* FeRbAs (space group P4/nmm): r2SCAN D_calc 3.63 g cm⁻³, ΔE vs. competing phases 37 meV atom⁻¹, crystal binding energy relative to isolated atoms 3.10 eV per atom, electronic DOS g(EF) 0.68 per eV per atom
* Rh8K3As4Te4 (space group I4/mmm): r2SCAN+rVV10 D_calc 6.51 g cm⁻³, ΔE vs. competing phases 146 meV atom⁻¹, crystal binding energy relative to isolated atoms 4.31 eV per atom, electronic DOS g(EF) 0.64 per eV per atom
* La4BrCl5 (space group Cm): HSEsol formation energy from the elements -2.1 eV per atom
* RuCrBa2O6 (space group R3m): r2SCAN theoretical smallest direct gap 0.72 eV
* Mo2NaO4 (space group P21/m): r2SCAN+rVV10 atomic volume 12 Å^3/atom
* Be3CaKF9 (space group P-6c2): r2SCAN0 formation energy from the elements -3.7 eV per atom
* Ti5O9 (space group P4/m): r2SCAN+U formation energy from the elements -3.1 eV per atom; vs measured: Ti5O9 (P-1): formation enthalpy = -3.1978 eV/atom (298 K)
* Mo3Na5S8 (space group R3m): r2SCAN formation energy from the elements -1.0 eV per atom
* RbLiMg2F6 (space group P-31m): r2SCAN formation energy from the elements -3.5 eV per atom
* CoF3 (space group I4/mcm): r2SCAN+U formation energy from the elements -2.1 eV per atom; vs measured: CoF3 (R-3c): formation enthalpy = -790 kJ/mol (298 K)
* Ta2Hf2O9 (space group P2/c): r2SCAN atomic volume 10 Å^3/atom
* Li4Sn5Bi3 (space group R3m): r2SCAN theoretical VBM–CBM gap 0.0 eV
* LaTe2 (space group Pma2): r2SCAN+rVV10 D_calc 6.81 g cm⁻³, ΔE vs. competing phases -11 meV atom⁻¹, crystal binding energy relative to isolated atoms 4.72 eV per atom, electronic DOS g(EF) 0.09 per eV per atom; vs measured: LaTe2 (Fe2As structure, P4/nmm): density = 6.82 g/cm³
* ZrYTlS6 (space group Pmmm): HSE06 theoretical smallest direct gap 1.10 eV
* TcReSr2O6 (space group P21/c): r2SCAN magnetic moment per atom 0.0 μ_B/atom
* CsAgAlF6 (space group C2/c): a study of an altermagnet's splitting in HSE06 (with r2SCAN's k-mesh correction) (remark: from a coarse k-mesh) HSE06-calculated average altermagnetic (AM) splitting of opposite-spin bands 0.018 eV
* MoBaCsF6 (space group F-43m): r2SCAN+U atomic volume 22 Å^3/atom
* NiCs2Sb2 (space group P3121): r2SCAN magnetic moment per atom 0.0 μ_B/atom
* YCuSn (space group P63/mmc): r2SCAN atomic volume 22 Å^3/atom
* RbTcClF4 (space group Ima2): r2SCAN atomic volume 20 Å^3/atom
* ZrMnRbF7 (space group Cmcm): r2SCAN (remark: the magnetic order is undecided) magnetic moment per atom 0.0 μ_B/atom
* ThRb2Br6 (space group P21/c): r2SCAN+rVV10 theoretical smallest direct gap 4.58 eV
* Cu2CoI4 (space group P-42m), transition: Néel: r2SCAN+U+rVV10 fit to orders, mean field molecular-field Néel point (fit to ordered spin states) 17 K
* NbLiRb2S4 (space group Fddd): r2SCAN+rVV10 magnetic moment per atom 0.0 μ_B/atom
* IrRu3Si2 (space group P4/mmm): PBE formation energy from the elements -0.4 eV per atom
* Ni2LiO4 (space group P4122): r2SCAN+U theoretical smallest direct gap 0.19 eV
* NbMo4SiB2 (space group I4/mcm): r2SCAN formation energy from the elements -0.5 eV per atom
* Os2SrO6 (space group P-31m): r2SCAN magnetic moment per atom 0.0 μ_B/atom
* KAlSe2 (space group I-42d): PBE formation energy from the elements -1.1 eV per atom
* fluorite TiO2 (space group Fm-3m): PBE atomic volume 9 Å^3/atom; vs measured: TiO2 (P42/mnm): volume = 10.39 Å³/atom (diffraction)
* NiNaBO3 (space group C2/c): r2SCAN+U D_calc 3.98 g cm⁻³, ΔE vs. competing phases 53 meV atom⁻¹
* RuMn2Br7 (space group C2/m): r2SCAN+U+rVV10 atomic volume 27 Å^3/atom